crystal  space group  case  method  remark  result  lab value
Ru5Pt  P-6m2  -0.75% biaxial strain in the (0001) plane  PET-OMAD-S (machine-learned potential)  -  energy relative to the unstrained structure 3.061 meV/atom; avg. in-plane stress (+ = tension) -4.914 GPa  -
Mg$_{2}$HfGeO$_{6}$  #146  (0001)-plane biaxial strain: +2.25%  PET-OMat-S+D3(BJ) (machine-learned potential)  -  atomic volume 11.0 Å3/atom  -
LiCuO  #139  -  rigid-ion Morse (force field)  -  atomic volume 11.8 Å3/atom  volume = 11.50 Å³/atom (diffraction)
Sr$_{2}$InTaO$_{6}$  #123  -  HSE06@PBE  -  theoretical energy band gap 2.52 eV  Sr2InTaO6 (P21/c): band gap = 3.84 eV (powder, diffuse reflectance)
VNbO$_{4}$  #47  ferromagnetic configuration  DFT (PBE)  -  unit cell dimension a 2.976 Å; unit-cell parameter b 6.690 Å; lattice constant c 6.731 Å; mass per unit volume 5.151 g/cm^3; mean distance to the closest neighbouring atom 1.993 Å  -
PbSnSTe  #160  -  DFT (PBE)  -  atomic volume 30.3 Å3/atom  -
In$_{3}$P$_{2}$As  #119  -  GFN1-xTB (tight binding)  -  lowest optical phonon frequency at Γ (imaginary shown as negative) 36.77 1/cm  -
AcCl$_{3}$ (actinium(III) chloride)  #176  -  r²SCAN+D4  -  theoretical E$_{g}$^dir 5.637 eV  -
Lu$_{2}$GaAlO$_{6}$  #146  -  DFT (PBEsol)  -  mass per unit volume 8.108 g/cm^3; mean distance to the closest neighbouring atom 1.989 Å; unit cell dimension a 5.250 Å; lattice constant c 13.97 Å; average nearest-neighbor distance at the 6-coordinate Lu site 2.191 Å  -
ZnTe  F-43m  -  GW (G0W0@LDA)  -  theoretical E$_{g}$^dir 2.062 eV  band gap = 2.28 eV (298 K)
Bi$_{4}$S$_{3}$Te$_{3}$  #8  (100)-plane biaxial strain: +0.8%  PBE+D3(BJ)  -  directional harmonic mean hole mass ⟨1/m$_{h}$*⟩⁻¹ 0.320 m_e; energy relative to the unstrained structure 0.848 meV/atom; avg. in-plane stress (+ = tension) 0.588 GPa  -
Mn$_{3}$Ir  #194  (10$\bar{1}$0)-plane biaxial strain: +0.8%  PET-OMAD-S (machine-learned potential)  -  energy relative to the unstrained structure 2.451 meV/atom; avg. in-plane stress (+ = tension) 4.238 GPa  -
1T-hafnium(IV) sulfide  #164  uniaxial strain ∥ [11$\bar{2}$0]: +2%  DFT (LDA)  -  theoretical E$_{g}$^dir 1.485 eV  -
K3CrO3  I-43m  -  DFT (r2SCAN)  -  magnetic moment 0.00 Bohr magnetons per atom  -
ScInAl$_{2}$O$_{6}$  #146  uniaxial strain ∥ [0001]: -4.5%  SevenNet-0 (machine-learned potential)  -  atomic volume 10.0 Å3/atom  -
SrAl2Ga2  P-3m1  -  PET-MAD-S 1.6 (machine-learned potential)  without LO-TO splitting  highest-frequency Γ mode without LO–TO splitting 263 1/cm  -
PtAu  #166  -  DFT (LDA)  -  DOS near E$_{F}$ (about ±0.2 eV) 0.590 states/eV per atom; average v$_{F}$ 6.466 10⁵ m/s  -
SiC (carborundum)  #187  -  PET-MAD-S 1.6 (machine-learned potential)  -  formation enthalpy 1.07 eV per atom  SiC (cubic, beta, F-43m): formation enthalpy = -0.338 eV/atom (298.15 K)
Fe2PtNi2  Cm  +3% biaxial strain in the (001) plane  DFT (PBEsol)  -  distance from Ni to its farthest first-shell neighbor 2.735 Å; strain along the (001) plane normal -3.897 %  -
Ta$_{4}$NiC$_{3}$  #194  -  DFT (PBE)  -  magnetic moment 0.00 Bohr magnetons per atom  -
KLaSn$_{2}$O$_{6}$  #123  uniaxial strain ∥ [001]: +3%  HSE06@PBE  -  theoretical E$_{g}$^dir 3.430 eV  -
Pt$_{4}$SiGe$_{3}$  #6  (001)-plane biaxial strain: +1%  LAK  -  DOS near E$_{F}$ (about ±0.2 eV) 0.228 states/eV per atom  -
HfZrCrN3  P3m1  -  HSEsol  -  magnetic moment 0.00 Bohr magnetons per atom  -
Fe3Co2Ni  P-3m1  -  EAM (force field)  -  bulk elastic modulus 168 GPa  -